At the r²SCAN+rVV10 level, ZrMoSe3Te (P3m1, #156) (-0.8% biaxial strain in the (0001) plane) shows a density of states within about 0.2 eV of the Fermi energy of 0.359 states/eV per atom, an E(ε) − E(0) of 1.030 meV/atom and a mean in-plane stress σ_∥ (positive = tensile) of -0.904 GPa.
According to PBEsol, Ti2Si3C5 (P3m1, #156) (+0.8% uniaxial strain along [1-100]) has an electron band mass of 0.80 m_0.
According to PBEsol, Te (Pm-3m) (at 3 GPa) has a theoretical electronic band gap of 0.0 eV. Measurements on Te (trigonal, P3121) at ambient pressure find a band gap of 0.32 eV (quoted from earlier literature).
According to PET-OMat-S+D3(BJ) (machine-learned potential), Hf2SnSiO8 (P-1) (+1% biaxial strain in the (010) plane) has a mean atomic volume of 11 Å3/atom.